Simulation summary

We ran DD-PBE0 on Sr₂NiPtO₆ (space group No. 164) (lattice fixed to that of Ba₂NiPtO₆) and found that its calculated energy gap is 2.67 eV.
When CsRb₂RhO₄ (space group No. 119) is calculated with DFT (PBEsol), the calculated energy gap is 0.00 eV.
When Sr2GaSiP (space group P21/m) is calculated with DFT-LDA, the calculated energy gap is 0.00 eV.
When LaTa₂Fe₃ (space group No. 123) (non-spin-polarized) is calculated with DFT (PBEsol), the calculated energy gap is 0.00 eV.
When MoAu3Te4 (space group P-43m) is calculated with HSE06 hybrid DFT, the calculated energy gap is 0.00 eV.
We ran rev-vdW-DF2 on Ti₂Sn₃S₅Se₅ (space group No. 8) ((001) in-plane biaxial strain of +1.5%) (remark: doubtful: the gap is so narrow that the bands may be crossed or inverted) and found that its calculated energy gap is 0.10 eV.
We ran DFT-LDA on C₁₈H₄Cl₄As₄S₄ (space group No. 2) (under uniaxial strain of +3% in the [001] direction) and found that its calculated energy gap is 0.71 eV.
We ran HSE06+D3(BJ) on C₁₀H₂₄Cu₂N₄O₈ (space group No. 2) (at p = 2 GPa) (remark: not the ground state) and found that its calculated energy gap is 3.37 eV.
We ran HSE06 hybrid DFT on CdHg₃MgSe₅ (space group No. 44) (at p = 4.5 GPa) and found that its calculated energy gap is 0.95 eV.
Measurements on AgCNS (C2/c) find a band gap of 3.4 eV (powder, nanostructure, diffuse reflectance). We ran N12-SX on monoclinic AgCNS (+3% [100] uniaxial strain, lateral dimensions fixed) and found that its calculated energy gap is 3.51 eV.
When ZrIr2Si (space group Cmcm) (-2.25% biaxial strain in the (010) plane) is calculated with vdW-DF2, the calculated energy gap is 0.00 eV.
We ran CAM-B3LYP on SrBiPO6 (space group P312) and found that its calculated energy gap is 5.95 eV.
When GeBi₄STe₆ (space group No. 164) is calculated with rev-vdW-DF2, the calculated energy gap is 0.39 eV.
We ran DFT (PBEsol) on C₃Si (space group No. 51) ((001) in-plane biaxial strain of +4.5%) and found that its calculated energy gap is 0.43 eV.
When RbIn3I4 (space group Cmmm) is calculated with HSE06 hybrid DFT, the calculated energy gap is 2.24 eV.
We ran HISS on Ni₃Te₄ (space group No. 166) (at p = 20 GPa) and found that its calculated energy gap is 0.00 eV.
When SrAg2Si2 (space group I4/mmm) (+1% biaxial strain in the (001) plane) is calculated with r²SCAN+D3(BJ), the calculated energy gap is 0.00 eV.
We ran SCAN0 on SrPbMgH6 (space group P3m1) (+3.6% shear strain between [0001] and [1-100]) and found that its calculated energy gap is 2.96 eV.
When Sr3RuFe2S9 (space group P-3m1) is calculated with HSE06 hybrid DFT (remark: doubtful), the calculated energy gap is 0.00 eV.
We ran evGW@r²SCAN on PbSnSe₂ (space group No. 11) and found that its calculated energy gap is 0.77 eV.
We ran AM05 on Ca2AgCuS2F2 (space group P-4m2) (on the lattice of Sr2AgCuS2F2) and found that its calculated energy gap is 1.09 eV.
When AgBGeS₄ (space group No. 82) is calculated with r2SCAN meta-GGA, the calculated energy gap is 2.23 eV.
We ran PBE0 on C₅₀H₄₈N₆O₂ (space group No. 2) and found that its calculated energy gap is 1.79 eV.
When C₃₄H₃₀N₄S₂ (space group No. 2) is calculated with revM06, the calculated energy gap is 2.36 eV.